Calculated properties

FeCd2 in Cmcm (constrained to the FeZn2 lattice) was studied in GGA-PBEsol, where its net magnetic moment μ equals 0.67 μ_B/atom. Within r²SCAN+rVV10, CoNi2Ga in P4/mmm (uniaxial strain ∥ [001]: -2%) is found to have a net magnetic moment μ of 0.54 μ_B/atom. FePt in P4/nmm was studied in LDA+SOC, where its net magnetic moment μ equals 1.44 μ_B/atom. Experiment gives FePt (P4/mmm) a net moment of 1.7 μB/atom. Ba2OsBiO6 in R-3 (uniaxial strain ∥ [1-100]: -1.5%) was studied in SOGGA (remark: not the ground state), where its net magnetic moment μ equals 0.30 μ_B/atom. Cd2MnTe3 in P63mc was studied in DFT-LDA (remark: not the ground state), where its net magnetic moment μ equals 0.83 μ_B/atom. BaMnSO in P21/m (+2% biaxial strain in the (010) plane) was studied in PBEsol+SOC, where its net magnetic moment μ equals 0.00 μ_B/atom. Pd3FeAg2 in P4/mmm was studied in DFT-LDA, where its net magnetic moment μ equals 0.62 μ_B/atom. Mn3PtAs in P-4m2 was studied in DFT-LDA, where its net magnetic moment μ equals 0.00 μ_B/atom. Within HSE06 hybrid DFT, CdCu2ZnO4 in P-42m is found to have a net magnetic moment μ of 0.25 μ_B/atom. TiWCrC3 in P3m1 (on the lattice of TiWTaC3) was studied in HSE06 hybrid DFT, where its net magnetic moment μ equals 0.39 μ_B/atom. NbCoAg in P63/mmc was studied in rVV10, where its net magnetic moment μ equals 0.34 μ_B/atom. Co2AlSi in Fm-3m (under biaxial strain of +1.6% in the (110) plane) was studied in HSE06 hybrid DFT, where its net magnetic moment μ equals 0.36 μ_B/atom. Within DFT-LDA, Pb2CoZnO2Se2 in P3m1 (remark: not the ground state) is found to have a net magnetic moment μ of 0.35 μ_B/atom. Within MVS, Ti3RhCo2 in P4/mmm is found to have a net magnetic moment μ of 0.39 μ_B/atom. CrMn2Ga in Fm-3m (+1.2% biaxial strain in the (001) plane) was studied in r²SCAN+SOC (remark: doubtful: the run may have ended in a false, metastable or unconverged electronic or spin state), where its net magnetic moment μ equals 2.88 μ_B/atom. MnFeCoNi in I-4m2 was studied in HSE06 hybrid DFT (remark: doubtful: it relaxed to a cell whose proportions differ from the given one's by over 8%), where its net magnetic moment μ equals 2.39 μ_B/atom. Experimentally, MnFeCoNi (fcc, Fm-3m) has a saturation moment per atom of 0.19 μB (as-cast, not at 0 K). MgCo5 in P-62m was studied in DFT-LDA, where its net magnetic moment μ equals 1.16 μ_B/atom. Within rMS-RPBEl, Mn2VO4 in C2/m (constrained to the Zn2VO4 lattice) is found to have a net magnetic moment μ of 1.57 μ_B/atom. Within DFT-LDA, Cu3Au-type PtNi3 (under biaxial strain of +1.5% in the (001) plane) is found to have a net magnetic moment μ of 0.58 μ_B/atom. When unstrained PtNi3 (Cu3Au type (L1_2), ordered, Pm-3m) is measured, the saturation moment per atom is 0.38 μB (annealed, ordered; extrapolated to 0 K). VMn3Ga2C2 in P3m1 was studied in HSE06 hybrid DFT, where its net magnetic moment μ equals 1.12 μ_B/atom. Within mBEEF, NbCoNiAl in F-43m (at p = 4.5 GPa) is found to have a net magnetic moment μ of 0.41 μ_B/atom. Within OFR2, LaCo3Al2 in P6/mmm is found to have a net magnetic moment μ of 0.18 μ_B/atom. Within GGA-PBEsol, Ta2WCo in Fm-3m (constrained to the Ta2WRu lattice) is found to have a net magnetic moment μ of 0.26 μ_B/atom. PbSc2RuO6 in R3 was studied in r²SCAN+rVV10, where its net magnetic moment μ equals 0.20 μ_B/atom. Within DFT-LDA, Ni3In in Pm-3m (uniaxial strain ∥ [001]: +1.2%) is found to have a net magnetic moment μ of 0.16 μ_B/atom. AgCr2BiCl8 in I422 was studied in r2SCAN meta-GGA (remark: not the ground state), where its net magnetic moment μ equals 0.67 μ_B/atom. Within GGA-PBEsol, Gd3ScC in Pm-3m is found to have a net magnetic moment μ of 4.60 μ_B/atom. Within r²SCAN+rVV10, TiCu7 in Fm-3m (constrained to the TiIr7 lattice) (remark: doubtful) is found to have a net magnetic moment μ of 0.22 μ_B/atom. Ba2CuNiO4 in C2/m (-3% equibiaxial strain in (001), other strain components zero) was studied in r²SCAN+rVV10, where its net magnetic moment μ equals 0.12 μ_B/atom. V2MoWO10 in P-4 was studied in HSE06+D3(BJ) (remark: not the ground state), where its net magnetic moment μ equals 0.14 μ_B/atom. Pb2MnO2Cl2 in I4/mmm was studied in HSE06 hybrid DFT, where its net magnetic moment μ equals 0.71 μ_B/atom. Within r2SCAN meta-GGA, Ag2MnSnSe4 in I-42m is found to have a net magnetic moment μ of 0.62 μ_B/atom.